crystal; symmetry; case; theory; remark; result; experimental value
rhombohedral MgSnSi2O6; R3; -; LDA; doubtful; mean electron effective mass 1.53 m_e; -
(110)-oriented tetragonal Y2PtAg surface; P4/mmm; 9.9 Å film; r²SCAN+SOC; -; work function 3.19 eV; -
A15 Ti3Au; -; Mo_Au defect, 12.5% Mo; PBEsol; -; density of states within about 0.4 eV of the Fermi level 1.194 states/eV per atom; -
Au8Cu; I4/mmm; -; PBEsol; -; bulk modulus 175 GPa; -
Sc3Pd2Ni; P-3m1; (10-10) surface, 7.9 Å film; SevenNet-0 (machine-learned potential); -; surface energy 1.12 J/m2; -
tetragonal YNb2Al4; I4/mmm; W_Nb defect, 1 in 8; PBEsol; -; density of states within about 0.4 eV of the Fermi level 0.542 states/eV per atom; -
monoclinic La3Ir7Pt2; C2/m; Ce_La defect (16-fold site), 1 in 9; HSE06; doubtful: it includes the strain energy of another functional's geometry; substitution energy -0.62 eV; -
orthorhombic La3AlGa3; Imm2; -; PET-MAD-S 1.6 (machine-learned potential); -; "shear modulus (Hill average) 20.58 GPa; Young's modulus (Hill average) 55.16 GPa; highest zone-centre vibration of the computed cell 284.4 cm⁻¹; energy of mixing from La3Ga4 and La3Al4 in the Immm structure -10.89 meV/atom; Poisson's ratio (Hill average) 0.340; longitudinal speed of sound in a polycrystal 3.803 km/s"; -
(11-20)-oriented trigonal CoPt2Ni2Si4 surface; P3m1; 3.9 Å film; PBEsol; -; work function 4.87 eV; -
YCu3Se3; R-3; Mg substituting for Cu, 1 in 12; HSE06; doubtful; "calculated widest gap near the Fermi level 1.886 eV; net spin moment of the cell 0.250 μB; largest spin moment on one atom 0.056 μB"; undoped YCu3Se3 (trigonal, P-3): band gap 0.88 eV (thermal gap from conductivity)
NbV2Ga2; C2/m; -; HSE06; -; calculated band gap 0.00 eV; -
Y2SiMoO8; C2; neutral Mo interstitial, 24-atom cell; HSE06; doubtful: the cells may be in different spin or electronic states, so their differences needn't come from the stated change; calculated widest gap near the Fermi level 1.539 eV; -
monoclinic Mg4Ag2Au4InHg; P2/m; -; r2SCAN; -; bulk modulus 88 GPa; -
monoclinic LiVF6; C2/m; O_F defect (site 2 of 2), 4.17% O; HSE06; -; "calculated gap between filled and empty levels 3.199 eV; net spin moment of the cell 1 μB; largest spin moment on one atom 0.880 μB"; -
(110)-oriented orthorhombic Zr3FeN surface; Cmcm; 6.2 Å film; PBEsol+DMFT; -; "largest lasting moment of a d shell in the paramagnet 0.381 μB; largest instantaneous moment of a d shell 1.818 μB; mass enhancement of the quasiparticles 1.179"; -
trigonal NbW3S3Se5; P3m1; N_S defect (site 1 of 3), 1 in 9; PET-OMat-S (machine-learned potential); doubtful: it includes the strain energy of another functional's geometry; substitution energy 1.83 eV; -
(110)-oriented tetragonal Ta2AuAl surface; P4mm; 10.1 Å film; WC; -; density of states within about 0.2 eV of the Fermi level 0.649 states/eV per atom; -
(11-20)-oriented rhombohedral Ba6IrPt surface; R-3; 11.4 Å film; HISS; -; work function 2.23 eV; -
orthorhombic Ta2Si; Pnma; Ti_Ta defect (10-fold site), 1 in 16; r²SCAN+rVV10; -; density of states within about 0.4 eV of the Fermi level 0.318 states/eV per atom; -
trigonal ZrPtS2Se2; P-3m1; -; r²SCAN+D3(BJ)+SOC; -; "calculated widest gap near the Fermi level 0.354 eV; calculated gap between filled and empty levels 0.354 eV"; -
cubic Rb3OI; Pm-3m; Se_I defect, 1 in 8; r2SCAN; -; substitution energy 0.79 eV; -
tetragonal LaSc2Zn; P4/mmm; neutral V_La defect, 32-atom cell; LDA; -; density of states within about 0.4 eV of the Fermi level 1.295 states/eV per atom; -
orthorhombic CaPtAs; Pmc21; Sc_Ca defect (next to 4 As and 6 Pt), 1 in 8; HSE06; -; substitution energy 0.10 eV; -
rhombohedral RhPdO2; R-3m; neutral V_Rh defect, 28-atom cell, from the pure elements; PBEsol; -; formation energy 1.28 eV; -
Ir8Co; I4/mmm; (100) surface, 8.0 Å film; HSE06; doubtful: it includes the strain energy of another functional's geometry; surface energy 2.65 J/m2; -
orthorhombic ScPd; Cmcm; -; PET-OMat-S (machine-learned potential); -; formation energy -0.86 eV/atom; ScPd (Pm-3m): formation enthalpy -178.6 kJ/mol (powder, direct synthesis calorimetry)
Sc4RuPd2Zn; C2/m; -; PBEsol; -; calculated band gap 0.00 eV; -
rhombohedral BiAlO3; R3c; Fe substituting for Al, 1 in 8; HSE06; -; "calculated widest gap near the Fermi level 3.474 eV; calculated gap between filled and empty levels 3.474 eV; net spin moment of the cell 5 μB; largest spin moment on one atom 4.202 μB"; -
monoclinic ZrSn3Se8; P2/m; -; HISS; -; calculated band gap 1.08 eV; -
(101)-oriented tetragonal Zr2N2O surface; I4/mmm; 11.3 Å film; LDA; -; calculated smallest direct gap 2.269 eV; -
rhombohedral Ca2LaFeO6; R-3; Co_Fe defect, 1 in 4; r2SCAN; not the ground state; "net spin moment of the cell 11 μB; largest spin moment on one atom 2.559 μB"; -
orthorhombic CaPd6In6; Immm; Au_Pd defect (site 2 of 2), 16.7% Au; SCAN+rVV10; -; density of states within about 0.4 eV of the Fermi level 0.464 states/eV per atom; -